Computed values

Compound	Symmetry	Case	Method	Remark	Result	measured
MgGaAlO4	Imma	Bi substituting for Mg, 1 in 4	PET-OMat-S (machine-learned potential)	-	substitution energy 6.67 eV	-
AlMgO4Sc (11-20) surface	R3m	6.5 Å film	r2SCAN meta-GGA	-	calculated minimum direct band gap 4.374 eV	-
aluminum niobate	Pbcn	-	HSE06 hybrid DFT	-	calculated energy band gap 4.24 eV	-
ordered MgSn0.5Si0.5N2	I-4	-	DFT (PBEsol)	-	calculated minimum direct band gap 2.415 eV	-
Mg3O7Zn4	R3m	neutral oxygen vacancy (site 1 of 7), 42-atom cell, from the pure elements	SevenNet-0+D3(BJ) (machine-learned potential)	-	defect formation energy 4.99 eV	-
CHfN2Zr2	P3m1	-	MACE-MPA-0 (machine-learned potential)	-	elastic stiffness c44 177.3 GPa; Hill-averaged Poisson ratio 0.241	-
ordered InP0.5Sb0.5	P-4m2	-	DFT (PBEsol)	-	atomic volume 29.8 Å^3/atom	-
AsSbSeTe2	R3m	ultrathin sheet, 3 layers	r2SCAN meta-GGA	doubtful	electron affinity χ 4.17 eV	-
BaO6SnSrTi	Pmmm	-	DFT (PBE)	-	ΔEf -2.62 eV per atom	-
BiLi2Mg	P4/mmm	indium on the bismuth site, 1 in 8	DFT (PBE)	doubtful	substitution energy 0.89 eV	-
GeIn2Te4	R3m	ultrathin sheet, 2 layers	DFT-LDA	doubtful	vacuum work function 5.32 eV	-
IrPdSi4Ti2	Pm	-	r2SCAN meta-GGA	-	unit cell dimension a 4.777 Å; unit cell dimension b 3.897 Å; c-axis length 6.346 Å	-
PdNiSi2	P21/m	-	r2SCAN meta-GGA	-	mean density of states in a window of roughly ±0.2 eV centred on EF 0.300 states/eV per atom	-
ordered Sc0.6Al0.4N (100) surface	C2/m	13.2 Å film	r2SCAN meta-GGA	-	electron affinity χ 2.90 eV	-
sylvite (potassium chloride)	-	neutral chlorine vacancy, 32-atom cell, Cl-rich	SevenNet-0 (machine-learned potential)	-	defect formation energy 2.65 eV	-
zirconium diselenide (100) surface	Pca21	10.0 Å film	rSCAN	-	valence band maximum below the vacuum level 4.27 eV	ZrSe2 (P-3m1): ionisation energy = 6.12 eV (single crystal, (001) face, photoemission)
As2Ge3Sb6Sc6Te19	P31m	middle pair	rVV10	-	pair association energy (negative favors association) -0.011 eV	-
ordered NiGe0.5Si0.5 (010) surface	P21/m	6.8 Å film	DFT (PBE)	-	surface energy 1.57 J/m2	-
C2LiMo (11-20) surface	R-3m	9.2 Å film	r2SCAN meta-GGA	-	vacuum work function 4.60 eV	-
NiSSe (001) surface	P21/c	5.7 Å film	DFT (PBE)	doubtful	mean density of states in a window of roughly ±0.2 eV centred on EF 0.599 states/eV per atom	-
Al3Sc2Ta2	Cmmm	neutral aluminum antisite on the scandium site, 28-atom cell	DFT (PBEsol)	-	mean density of states in a window of roughly ±0.4 eV centred on EF 0.547 states/eV per atom	-
Ru2TaV (110) surface	P4/mmm	10.3 Å film	r2SCAN meta-GGA	-	vacuum work function 4.70 eV	-
GeHfO8Sn2	P-1	-	DFT-LDA	-	atomic volume 11.3 Å^3/atom	-
AlAsGaN	P3m1	cadmium on the aluminum site, under -1% of biaxial strain in the (0001) plane (on the ordered crystal's own axes), 1 in 9	revTPSS	-	mean density of states in a window of roughly ±0.4 eV centred on EF 0.164 states/eV per atom	-
cubic K3Sb	Fm-3m	-	DFT (PBE)	doubtful: it includes the strain energy of another functional's geometry	ΔEf -0.37 eV per atom	K3Sb (hexagonal DO18, P63/mmc): formation enthalpy = -188 kJ/mol, or -0.487 eV/atom (298 K)
ordered Na0.25Li0.75F	Pm-3m	-	r2SCAN meta-GGA	-	average ε∞ 1.931; direction-averaged n(0) 1.389; birefringence (ne − no) 0.000	-
Sb2Se2SnTe2	R3m	ultrathin sheet, 1 layer	rVV10	-	cleavage energy 0.49 J/m2	-
MnPd2Li	Fm-3m	-	DFT (PBE)	-	mean density of states in a window of roughly ±0.4 eV centred on EF 0.321 states/eV per atom; spin polarisation near the Fermi level -11.75 %; maximum spin magnetic moment on a single atom 3.835 μB	-
Ca4Sb2Se (11-20) surface	P-6m2	5.0 Å film	HSE06 hybrid DFT	-	calculated minimum direct band gap 1.251 eV	-
CrN3Ti2	P-3m1	-	DFT-LDA	-	mean density of states in a window of roughly ±0.4 eV centred on EF 0.546 states/eV per atom; spin polarisation near the Fermi level 17.55 %; maximum spin magnetic moment on a single atom 1.798 μB	-
silica (100) surface	I41/amd	3.5 Å film	r2SCAN+rVV10	-	calculated energy band gap 5.84 eV	bulk SiO2 (quartz, P3121): band gap = 9.0 eV (approximate)
AsHgK4P	R3m	germanium on the arsenic site, 1 in 4	DFT (PBE)	-	total spin moment ms of the cell 1 μB; maximum spin magnetic moment on a single atom 0.235 μB	-